DFT results

orthorhombic HfSnO₄ [Pmmn], P = 8 GPa by LDA → calculated minimum direct energy gap 2.167 eV
monoclinic Ag₂Cu₃NiSn₂ [Pm] by PET-OMat-S (machine-learned potential) → compression modulus 96 GPa
orthorhombic K₂CrTa₅O₁₅ [Cmmm] by r2SCAN → largest on-site spin moment 3.170 μ_B
monoclinic NbWMoS₆ [Cm] by r2SCAN+D3(BJ) → a 12.19 Å, b-axis lattice constant 3.232 Å, lattice parameter c 9.590 Å, ρ_calc 5.731 g/cm³, average nearest-neighbor distance 2.410 Å, β (conventional cell) 119.9 degrees
Ce2BiAlO6 [P4/mmm] by PBE → DOS within ~0.2 eV of EF 1.198 states/eV per atom, spin polarisation near the Fermi level 94.70 %, largest on-site spin moment 1.161 μ_B
monoclinic Pt₃NiGe₂Si₂ [Pm], under biaxial strain of -0.8% in the (010) plane by vdW-DF-cx → volume per atom 15 Å³/atom
trigonal LaScS₃ [P3m1] by SevenNet-l3i5 (machine-learned potential) (remark: doubtful: it relaxed to a cell whose proportions differ from the given one's by over 8%; without LO-TO splitting) → ω_max(Γ) 300 cm^-1
Si7C [P3m1], -1.6% uniaxial strain along [11-20] by PW91 → Fermi-level density of states 0.089 states/eV per atom
TaMoSe3Te [P3m1] by rev-vdW-DF2 → volume per atom 22 Å³/atom
trigonal TaW₂MoN₄ [P-3m1], under biaxial strain of -0.8% in the (0001) plane by r2SCAN → a 2.836 Å, lattice parameter c 11.64 Å, ρ_calc 14.35 g/cm³, average nearest-neighbor distance 2.182 Å, d_min(N–first shell) 2.168 Å, distance from N to its farthest first-shell neighbor 2.210 Å
trigonal MgHg₂PbS₄ [P3m1] by MACE-MPA-0+D3(BJ) (machine-learned potential) → ΔEf -0.5 eV atom⁻¹
wurtzite AlSb by PBEsol → volume per atom 29 Å³/atom; vs experiment: AlSb (F-43m): volume = 28.86 Å³/atom (diffraction)
tetragonal Cd₂ZnS₂Se [I-4m2], under biaxial strain of -0.5% in the (001) plane by Stillinger-Weber (force field) → strain energy 0.415 meV per atom, mean biaxial stress (tension positive) -0.563 GPa
GeSi3C3Sn [P3m1], -1.6% uniaxial strain along [11-20] by PBE → DOS within ~0.2 eV of EF 0.138 states/eV per atom, strain energy 2.067 meV per atom, uniaxial tensile stress (negative in compression) -2.764 GPa
tetragonal FeI₂ [P4/mmm], in the CuI₂ lattice by PBE+D3(BJ) → magnetic moment per atom 1.1 μB per atom
monoclinic Be₃Cu [C2/m], under biaxial strain of -3% in the (010) plane by LDA → DOS within ~0.2 eV of EF 0.151 states/eV per atom, strain energy 7.828 meV per atom, mean biaxial stress (tension positive) -3.873 GPa
orthorhombic Rb₂PtS₂ [Immm], under uniaxial strain of -2.4% in the [100] direction by r2SCAN (remark: doubtful) → hole conductivity effective mass (directional harmonic mean) 1.470 mₑ
hexagonal Cd₃SeTe₂ [P-6m2] by MACE-MPA-0 (machine-learned potential) → volume per atom 27 Å³/atom
trigonal HfZrVSe₆ [P3m1] by BLYP → DOS within ~0.2 eV of EF 0.515 states/eV per atom, spin polarisation near the Fermi level 35.00 %, largest on-site spin moment 1.990 μ_B
hexagonal IrCuAl₆ [P-6m2], P = 7.5 GPa by r2SCAN → a 4.223 Å, lattice parameter c 7.481 Å, ρ_calc 6.003 g/cm³, average nearest-neighbor distance 2.444 Å, d_min(Al–first shell) 2.436 Å, distance from Al to its farthest first-shell neighbor 2.765 Å
CdPbSeTe [P3m1] by PBE → ΔEf -0.4 eV atom⁻¹
rhombohedral GaAlO₃ [R32], in the InAlO₃ lattice by revPBE → CBM effective mass 0.26 mₑ
monoclinic FeNiP [Pm], under biaxial strain of +2% in the (010) plane by PBE → distance from Fe to its farthest first-shell neighbor 2.724 Å, lattice strain perpendicular to the (010) planes -2.307 %
Heusler MnPd₂Al [Fm-3m] by LDA → volume per atom 14 Å³/atom